{"formula": "silver cadmium tin telluride (Ag₂CdSnTe₄)", "sg": "#7", "xc": "hybrid DFT (HSE06)", "calculated bandgap [eV]": 0.85}
{"formula": "silver tin arsenide (AgSn₂As₃)", "sg": "#9", "xc": "r2SCAN+rVV10", "compression modulus [GPa]": 59}
{"formula": "barium bismuth cadmium oxide (Ba₂BiCdO₆)", "sg": "#225", "case": "(331) surface plane", "xc": "DFT (r2SCAN)", "E_surf [J/m2]": 0.80}
{"formula": "Ag₃Ge₂Si₃P₆", "sg": "#217", "case": "temperature: 300", "xc": "Boltzmann equation in r2SCAN", "mean relative phonon linewidth at 300 K (BTE, r2SCAN) [%]": 4.61}
{"formula": "Sn₄Si₂TeSeS₆", "sg": "#1", "xc": "r2SCAN+rVV10", "atomic volume [A^3/atom]": 26.1}
{"formula": "Sb₂SiO₅", "sg": "#36", "xc": "r2SCANh", "remark": "without LO-TO splitting", "highest optical phonon frequency at Γ [cm⁻¹]": 1051}
{"formula": "sodium bismuth tantalum oxide (NaBi₂TaO₆)", "sg": "#205", "case": "(110) surface plane", "xc": "DFT (r2SCAN)", "E_surf [J/m2]": 0.87}
{"formula": "BaNbO3", "sg": "P63/mmc", "xc": "DFT (r2SCAN)", "density [g/cm³]": 6.52, "energy relative to the most stable decomposition products [meV atom⁻¹]": 41, "E_coh [eV per atom]": 6.47, "electronic density of states at the Fermi level N(EF) [per eV per atom]": 0.22}
{"formula": "SnP2S6", "sg": "Cc", "xc": "r2SCAN, static, by perturbation theory", "maximum co-polarised NLO coefficient d in the static limit [pm/V]": 33.49, "powder-averaged static SHG coefficient [pm/V]": 21.61}
{"formula": "AgBi3S5", "sg": "C2/m", "xc": "r2SCAN+rVV10", "atomic volume [A^3/atom]": 24.4, "measured": "volume 24.56 Å³/atom (293 K, diffraction)"}
{"formula": "MgNiB₂O₆(11-23) surface", "sg": "#148", "case": "non-spin-polarized", "xc": "r2SCAN+U", "E_surf [J/m2]": 1.86}
{"formula": "GaO₄N", "sg": "#29", "xc": "r2SCAN+rVV10", "calculated bandgap [eV]": 3.43}
{"formula": "Sr₂H₂O", "sg": "#164", "xc": "G0W0 with spin-orbit coupling", "calculated bandgap [eV]": 4.42}
{"formula": "La2W3O12", "sg": "C2/c", "xc": "DFT (r2SCAN)", "enthalpy of formation [eV per atom]": -2.87, "measured": "formation enthalpy -4540 kJ/mol, or -2.768 eV/atom"}
{"formula": "sodium lithium aluminum fluoride (Na₁₁LiAl₄F₂₄)", "sg": "#148", "case": "(02-21) surface plane", "xc": "DFT (r2SCAN)", "E_surf [J/m2]": 0.53}
{"formula": "half-Heusler BiIrHf", "sg": "#216", "xc": "r2SCAN+rVV10", "atomic volume [A^3/atom]": 21.8}